Computed values

GGA-PBEsol gives AlInSe3 [C2/m] (+4.5% uniaxial strain along [100], other dimensions held) a nearest-neighbor distance averaged over all atoms of 2.572 Å, a distance from indium to the closest atom in its first coordination shell of 2.564 Å and a longest In–neighbour distance in the first coordination sphere of 2.737 Å.
Measurements on GeTe4Zr (Cmc21) find an optical gap of 0.5 eV (roughly, an indirect gap, at room temperature, from a Tauc plot, on bulk flakes). DFT-LDA gives GeTe4Zr [Cmc21] (+0.75% shear strain between [100] and [001]) a computed energy band gap of 0.1 eV.
As measured, AlCl3 (CrCl3 type) has a formation enthalpy of -704 kJ/mol (298 K). GGA-PBEsol predicts that aluminium chloride [Cmcm] (remark: doubtful: it includes the strain energy of another functional's geometry) has an E_f of -1.5 eV per atom.
GGA-PBE gives ordered Rb0.5K0.5LaTe2 [C2/m] a cell volume per atom of 41 A^3/atom.
Measurements on LaMnSi (PbFCl type, P4/nmm) find a saturation moment per atom of 0.08 μB. GGA-PBEsol gives LaMnSi [P4/nmm] (spins ferromagnetic) a net magnetic moment μ of 0.6 Bohr magnetons per atom.
PBE0@PBE predicts that Be3O4Zn [I-42m] (+0.5% biaxial strain in the (001) plane) has a computed energy band gap of 7.1 eV.
GGA-PBEsol predicts that ordered CdSe0.5Te0.5 [P4/mmm] has a density of states within about 0.2 eV of the Fermi energy of 0.321 states/eV per atom and a mean Fermi velocity ⟨v_F⟩ of 4.887 10⁵ m/s.
GGA-PBEsol gives SrBaRu2O6 [Fm-3m] (at 2 GPa) a density of states within about 0.2 eV of the Fermi energy of 0.591 states/eV per atom, a spin polarization near E_F of 11.09 % and a highest spin magnetic moment among all atomic sites of 0.926 μ_B.